Computed values

MgO [Fm-3m] / PBEsol / E_form: -2.82 eV/atom; vs observed: formation enthalpy -601.7 kJ/mol (298.15 K, coarse-grained)
rocksalt BaSe, -0.75% biaxial strain in the (001) plane / PET-MAD-S 1.6+D3(BJ) (machine-learned potential) / average volume per atom: 35.5 Å^3/atom; vs observed: unstrained BaSe (Fm-3m): volume 35.94 Å³/atom (diffraction)